First-principles data

* SnS2 in I-42d, No. 122: GGA-PBE density 3.277 g/cm³, mean distance to the nearest neighbour 2.435 Å, lattice constant a 6.129 Å, lattice constant c 9.865 Å, mean distance from the Sn site to its 4 nearest neighbours 2.435 Å [expt.: SnS2 (hexagonal, P-3m1): density 4.5 g/cm³]
* RbZnF3 in Pm-3m: LDA calculated band gap 3.76 eV
* K2IrF6 in P-3m1, No. 164: GGA-PBEsol volume 14.7 Å³ per atom [expt.: volume 15.00 Å³/atom (diffraction)]
* Cu3Sn in P63/mmc, No. 194, +3% axial strain along [1-100] at fixed cross-section: GGA-PBEsol (remark: doubtful: the k-mesh, or the interpolation on it, may be too coarse; without LO-TO splitting) highest zone-center phonon frequency 219 cm⁻¹
* NaMn7O7F in P3m1, No. 156, +1.6% axial strain along [0001] at fixed cross-section: GGA-PBEsol (remark: not the ground state) largest spin moment on one atom 4.460 μB
* Ca2Bi in I4/mmm, No. 139: CHGNet 0.3.0 (machine-learned potential) volume 34.4 Å³ per atom [expt.: volume 30.71 Å³/atom (diffraction)]
* cubic GaAs, biaxially strained by +2% in the (110) plane, cell otherwise fixed: TASK hole mass (harmonic mean over directions) 0.137 m_e [expt.: unstrained GaAs (zincblende, F-43m): hole mass 0.45 m_e]
* SrFeCrF7 in C2/c: PBE+U largest spin moment on one atom 3.770 μB
* AgAu2Sn in F-43m, No. 216: LDA (VWN) density of states within about 0.2 eV of the Fermi level 0.265 states/eV per atom, mean Fermi velocity 9.628 10⁵ m/s
* ScCuCr2S4 in P4/mmm: GGA-PBE calculated band gap 0.00 eV
* Rb2LiMoF6 in Fm-3m, No. 225, at the lattice parameters of Cs2LiMoF6: GGA-PBEsol mean distance to the nearest neighbour 2.277 Å, mean distance from the Rb site to its 12 nearest neighbours 3.033 Å
* YGe2NbO8 in I-4, +1% uniaxial strain along [100]: SevenNet-l3i5 (machine-learned potential) energy relative to the unstrained cell 0.788 meV/atom, uniaxial stress, positive in tension 2.311 GPa